Calculated properties

* Sc2AlGaN4 [Cm]: DFT-PBE mass per unit volume 4.830 g/cm^3, average distance from each atom to its closest neighbor 2.122 angstrom, unit-cell parameter a 10.22 angstrom, b-axis length 3.084 angstrom, unit cell dimension c 5.360 angstrom, lattice angle β of the conventional cell 99.18 deg
* orthorhombic ordered Si₀.₇₅Ge₀.₂₅ (010) [Imm2, no. 44], 19.3 Å layer with hydrogen surface passivation: DFT-PBE E_surf with the bulk solid and H₂ molecules as reference states 0.196 J m⁻²
* monoclinic Ge₃SnSi₂N₈ [C2, no. 5]: DFT-r2SCAN (remark: doubtful: it includes the strain energy of another functional's geometry) formation energy from the elements -0.38 eV per atom
* orthorhombic ordered AlP₀.₂₅As₀.₇₅ [Amm2, no. 38], Sn-for-As substitution (site 2 of 2), 1-in-12 replacement: DFT-PBE (remark: doubtful: it includes the strain energy of another functional's geometry) ΔE_sub 2.49 eV
* aluminum arsenide, (001) surface slab, about 8 Å thick, with indium in place of the outermost aluminum: DFT (LDA) calculated band gap 0.00 eV
* tetragonal LaNiBN [P4/nmm, no. 129], S-for-N substitution, dopant: S, 25%: DFT-PBEsol D(E) averaged from about 0.4 eV below to about 0.4 eV above EF 0.426 states/eV per atom
* beta-GaS [P63/mmc]: PBE+D3(BJ) V/N 21.6 Å3/atom; vs experimental value: volume = 21.57 Å³/atom (diffraction)
* tetragonal hafnia [P4₂/nmc, no. 137], Ta-for-Hf substitution, 1-in-8 replacement: revPBE net spin magnetization integrated over the cell 1 μ_B, maximum local spin moment 0.698 μ_B
* orthorhombic InGaB₆Sb₈ [Amm2, no. 38]: DFT-PBE mass per unit volume 5.911 g/cm^3, average distance from each atom to its closest neighbor 2.357 angstrom, unit-cell parameter a 7.926 angstrom, b-axis length 7.759 angstrom, unit cell dimension c 11.18 angstrom, average nearest-neighbor distance around In (CN = 4) 2.707 angstrom
* P-gold monobromide, 2D sheet, 2L: HSE06@PBE ionization potential (IP) 5.76 eV
* orthorhombic ordered PtGe₀.₅Si₀.₅ [Pmma, no. 51], neutral Si monovacancy, relative to the pure elements, supercell of 32 atoms: DFT-r2SCAN (remark: doubtful: it includes the strain energy of another functional's geometry) energy of formation 0.73 eV
* CdGa2SnO6 [P-3m1], neutral Sn-on-Ga antisite, 30-atom cell: DFT-PBEsol average outward movement of the atoms coordinating the defect site 0.119 angstrom, maximum host-atom displacement Δr_max 0.197 angstrom